BaAl2TiO6 (R-3, rhombohedral) / DFT-PBEsol / direction-averaged n(0) 1.927 / optical birefringence (extraordinary minus ordinary) -0.142
VRh2Ga (P4/mmm, tetragonal) / HISS / calculated band-gap energy 0.00 eV
Cs2RbInF4 (P2/m, monoclinic) / PET-MAD-S 1.6+D3(BJ) (machine-learned potential) / formation enthalpy -2.59 eV per atom
La3Sb2Te (P-3m1, trigonal) / PET-OMat-S (machine-learned potential) / frequency of the lowest Γ-point optical mode (negative values denote imaginary frequencies) 65.09 cm⁻¹
V2AuCu (P4mm) / DFT-r2SCAN (remark: doubtful) / intrinsic resistivity at 300 K 80.9 uOhm cm
BaMgO2 (P4/nmm, tetragonal) / DFT-r2SCAN / mean atomic volume 15.0 A^3/atom
CsKCl2 (R-3m) / DFT-PBEsol / calculated lowest direct bandgap 3.357 eV
TaWV2P4 (Fmm2, orthorhombic) / DFT-HSE06 / mean atomic volume 13.9 A^3/atom
famatinite Cu3SbS4 (I-42m, tetragonal), +1% uniaxial strain along [100] / SevenNet-l3i5 (machine-learned potential) / mean atomic volume 19.8 A^3/atom [measured: unstrained Cu3SbS4 (I-42m): volume = 19.49 Å³/atom (diffraction)]
MoGeSi (C2/m, monoclinic) / DFT-r2SCAN / formation enthalpy -0.26 eV per atom
Zr2AuGa (I4/mmm, tetragonal) / PET-OMat-S (machine-learned potential) / C44 75.17 GPa / Poisson's ratio (Voigt–Reuss–Hill average) 0.387 / longitudinal wave velocity of the polycrystalline aggregate 4.011 km s⁻¹ / polycrystalline transverse sound velocity 1.722 km s⁻¹ / elastic-constant Debye temperature TD 215.7 K
GaSc2AlN4 (Pmmm, orthorhombic) / r2SCAN+SOC / mean atomic volume 10.3 A^3/atom
CdHgZn2Te4 (Cm, monoclinic) / DFT-HSE06 / ρ_calc 6.186 g/cm^3 / nearest-neighbor distance averaged over all atoms 2.706 Å / unit cell dimension a 14.87 Å / unit-cell parameter b 4.482 Å / lattice constant c 7.798 Å / conventional unit cell angle β 99.79 deg
ordered CsCl0.2I0.8 (Immm, orthorhombic) / DFT-PBEsol / elastic-constant Debye temperature TD 99.22 K
AuCu5In2 (I4/mmm, tetragonal) / optPBE-vdW / mean density of states in a window of roughly ±0.2 eV centred on EF 0.295 states/eV per atom
AgAl2AsSe2 (I-4m2, tetragonal) / PET-OMAD-S (machine-learned potential) / mean atomic volume 23.7 A^3/atom
Sn4RuP4 (P1, triclinic) / DFT-PBEsol / mean atomic volume 21.7 A^3/atom
PbSnSe2 (P4/mmm, tetragonal) / DFT-PBEsol / formation enthalpy -0.49 eV per atom
ordered Mg0.5Zn0.5O (P-4m2, tetragonal), -3% biaxial strain in the (001) plane / PBEsol on HSE06 bands + spin-orbit coupling / directionally averaged electron mobility at 300 K 185.9 cm²/Vs / mean μe in the strained plane at 300 K 187.1 cm²/Vs / out-of-plane component of the electron mobility μn under in-plane strain (300 K) 183.5 cm²/Vs
Ga4AsPSb2 (I-4, tetragonal) / DFT-HSE06 / highest Γ-point phonon frequency of the simulation cell 345.5 cm⁻¹ / energy relative to the composition-weighted average of Ga2AsSb and Ga2PSb in their I-42d forms 1.173 meV per atom
Sn2PbC (I-42d, tetragonal) / DFT-HSE06 / mean atomic volume 24.6 A^3/atom
In3Te (R-3m) / DFT-HSE06 (remark: doubtful: it includes the strain energy of another functional's geometry) / formation enthalpy -0.13 eV per atom
BaSr3SiGe3 (Pmm2, orthorhombic) / HISS / mean atomic volume 29.4 A^3/atom
SrCuGa3 (I4mm, tetragonal) / MACE-MPA-0 (machine-learned potential) / formation enthalpy -0.40 eV per atom
pyrite-type NiS2 (Pa-3) / DFT-r2SCAN (remark: without LO-TO splitting) / highest-frequency Γ mode without LO–TO splitting 435 cm⁻¹ [measured: highest zone-centre phonon = 490 cm⁻¹ (Raman)]
MgSnO2 (I4mm, tetragonal), -0.5% biaxial strain in the (100) plane / DFT (LDA) (remark: without LO-TO splitting) / highest-frequency Γ mode without LO–TO splitting 595 cm⁻¹
VNb2 (I4/mmm, tetragonal) / DFT-PBEsol / mean density of states in a window of roughly ±0.2 eV centred on EF 1.533 states/eV per atom / average vF 3.997 10⁵ m/s
cubic perovskite barium metasilicate / DFT-PBEsol / Poisson's ratio (Voigt–Reuss–Hill average) 0.222 / longitudinal wave velocity of the polycrystalline aggregate 7.629 km s⁻¹ / polycrystalline transverse sound velocity 4.560 km s⁻¹ / elastic-constant Debye temperature TD 680.5 K
ordered Cd0.25Zn0.75S (R3m, rhombohedral), at 0.5 GPa / r2SCAN+rVV10 / mean atomic volume 20.5 A^3/atom
P2Se (P2_1/m, monoclinic) / HSE06+D3(BJ) / calculated lowest direct bandgap 0.901 eV / harmonic mean of the directional hole effective masses 0.364 mₑ
In3AlAs3P (R3m, rhombohedral) / DFT-r2SCAN / formation enthalpy -0.44 eV per atom
Y3GaAl2N6 (P3m1, trigonal) / DFT-HSE06 / mean atomic volume 14.3 A^3/atom